First-principles data

## Ga7Te10 in R32
MACE-MPA-0 (machine-learned potential) results
formation energy per atom: -0.37 eV/atom
experiment: formation enthalpy -958 kJ/mol (relying on a tabulated enthalpy of Ga₂Te₃, at 298 K, by the electromotive force method)

## K5RbBr6 in Cm
GGA-PBEsol results
formation energy per atom: -1.83 eV/atom

## ordered Ru2Si0.5Ge0.5 in Pmn21
r²SCAN results
formation energy per atom: -0.24 eV/atom

## Ni6SnGeSe8 in Imm2
HSE results
remark: doubtful: it includes the strain energy of another functional's geometry
formation energy per atom: -0.14 eV/atom